DFT results

BaZrS3 (R-3c) by vdW-DF-C09 → volume 25 Å³ per atom
SrMg5Sb4 (P-3m1) by rMS-RPBEl → volume 29 Å³ per atom
MgIn2SnO6 (R3), under uniaxial strain of +1% in the [1-100] direction by GGA-PBEsol → volume 12 Å³ per atom
BAl4As4Sb (Imm2) by LDA → volume 22 Å³ per atom
Li2AgBiS4 (I-42m) by PBEsol+D3(BJ) → volume 22 Å³ per atom
1T-zirconium ditelluride (P-3m1), under uniaxial strain of +3% in the [11-20] direction by r2SCAN+D3(BJ) → volume 31 Å³ per atom
La2Pb2S3OCl2 (Pm) by HSE → volume 31 Å³ per atom
AlBP2 (P3m1), under 2.5 GPa pressure by r²SCAN → volume 16 Å³ per atom
SnGe4SSe4 (R3m), under uniaxial strain of -2% in the [0001] direction by r²SCAN → volume 24 Å³ per atom
LuIn2GaO6 (P-6m2) by GGA-PBEsol → volume 13 Å³ per atom
MgRh2O6 (P-31m) by MACE-MPA-0 (machine-learned potential) → volume 11 Å³ per atom
TaNb3Co4Ge4 (P-43m) by OFR2 → volume 15 Å³ per atom
TaWMo2S8 (P3m1) by r2SCAN+D3(BJ) → volume 18 Å³ per atom
In2Al3As3P2 (R3m), under 1.5 GPa pressure by r²SCAN → volume 24 Å³ per atom
hexagonal molybdenum disilicide by GGA-PBEsol → volume 13 Å³ per atom; vs observed: MoSi2 (I4/mmm): volume = 13.42 Å³/atom (diffraction)
OsAsSb (Pmn2_1) by vdW-DF-C09 → volume 20 Å³ per atom
WP2 (C2/m), +3% uniaxial strain along [100] by GGA-PBEsol → volume 15 Å³ per atom; vs observed: unstrained WP2 (C2/m): volume = 14.60 Å³/atom (diffraction)
Tl2GeS (I-42d) by r2SCAN+SOC → volume 30 Å³ per atom
ScBiO4 (P2/c) by GGA-PBEsol → volume 13 Å³ per atom
Cd5ZnSeS3Te2 (Cm), -2% equibiaxial strain in (010) by r²SCAN → volume 27 Å³ per atom
MgCd2WO6 (R3) by GGA-PBEsol → volume 12 Å³ per atom
Mg4VPAs6 (Cm) by PBEsol+U → volume 25 Å³ per atom
platinum monogermanide (Imm2) by HSE → volume 19 Å³ per atom; vs observed: PtGe (Pnma): volume = 16.14 Å³/atom (diffraction)
NaAg4Cl5 (I4/mmm), under uniaxial strain of -0.75% in the [001] direction by r²SCAN → volume 21 Å³ per atom
iron monoaluminide (Imma) by HSE (remark: doubtful: it relaxed to a cell whose proportions differ from the given one's by over 8%) → volume 13 Å³ per atom; vs observed: FeAl (Pm-3m): volume = 12.32 Å³/atom (diffraction)
TiGeO4 (F-43m) by PET-OMAD-S (machine-learned potential) → volume 23 Å³ per atom
V4CN (P-3m1) by r²SCAN → volume 11 Å³ per atom
tetragonal zirconia, under uniaxial strain of -1% in the [001] direction by GGA-PBEsol → volume 11 Å³ per atom; vs observed: unstrained ZrO2 (P42/nmc): volume = 11.16 Å³/atom (diffraction)
TaAl (P4/nmm) by PET-MAD-S 1.6 (machine-learned potential) → volume 17 Å³ per atom
InAl4P3As2 (R3m) by PET-OMAD-S+D3(BJ) (machine-learned potential) → volume 22 Å³ per atom
HfPdCuIn (F-43m) by r²SCAN → volume 17 Å³ per atom
BaBO3 (P1), under 4.5 GPa pressure by HISS → volume 14 Å³ per atom